Computed values

At the r2SCAN level, VHf2S2Se4 (C2) shows a DOS within ~0.2 eV of EF of 0.318 states/eV per atom, a spin polarisation in the vicinity of the Fermi level of 75.87 % and a highest spin moment of any atom of 1.415 Bohr magnetons.
At the PBEsol level, Li2TlGaS4 (I-4) (remark: doubtful: two programs disagree under PBEsol) shows a directionally averaged hole effective mass (harmonic mean) of 0.566 m_0.
According to LDA, phosphorus (R-3m) (at a pressure of 2 GPa) has a lowest zone-center optical phonon frequency (negative if imaginary) of 66.12 cm^-1.
In experiments on unstrained SiO2 (rutile (stishovite), P42/mnm), the highest zone-centre phonon is 967 cm⁻¹ (Raman scattering). At the Tersoff (force field) level, SiO2 (C2) (-2.4% biaxial strain in the (010) plane, other dimensions held) (remark: without LO-TO splitting) shows a highest optical phonon frequency at Γ of 1282 cm^-1.
At the PBEsol level, Cs2RbAsF6 (Fm-3m) (uniaxially strained by +1.6% along [110], zero transverse strain) shows a theoretical minimum direct band gap of 4.470 eV.
According to PBEsol, BaW2O6 (C2/m) has a G_Hill of 42.18 GPa, a Young's modulus (Voigt–Reuss–Hill average) of 111.5 GPa, a polycrystalline Poisson's ratio ν (Hill average) of 0.322, a longitudinal acoustic velocity (polycrystalline average) of 4.645 km s⁻¹ and a transverse wave speed cT in a polycrystalline solid of 2.381 km s⁻¹.
At the HSE06 level, orthorhombic lanthanum tantalate (uniaxial strain ∥ [010]: -1%) shows a theoretical minimum direct band gap of 4.978 eV.
At the r2SCAN level, La6GaFeO2 (Fm-3m) (remark: not the ground state) shows a mean atomic volume of 25 Å3/atom.
At the r2SCAN level, LiBiSSe (R3m) shows a lowest zone-center optical phonon frequency (negative if imaginary) of 52.58 cm^-1.
According to PBEsol, Mg3Sr (Fm-3m) has a B0 of 28 GPa.
According to HSE06, InAl4N5 (I-4m2) (remark: doubtful) has a directionally averaged hole effective mass (harmonic mean) of 0.805 m_0.
At the r2SCAN level, CaZn2Al2 (Fmmm) shows a DOS within ~0.4 eV of EF of 0.333 states/eV per atom.
At the HSE06 level, PdNiGe (P4/nmm) (remark: without LO-TO splitting) shows a highest optical phonon frequency at Γ of 297 cm^-1.
According to sX-LDA, magnesium acetylide (P4_2/mnm) has a theoretical minimum direct band gap of 3.532 eV.
According to SG4, Au2HgTe2 (Pmmn) (remark: doubtful) has a DOS within ~0.2 eV of EF of 0.386 states/eV per atom.
At the AM05 level, K2CaSnGeS4 (Cm) (remark: doubtful: the cell and its end members may not have kept one structure) shows a mixing energy relative to K2CaSn2S4 and K2CaGe2S4 in the C2/m structure of 1.684 meV per atom.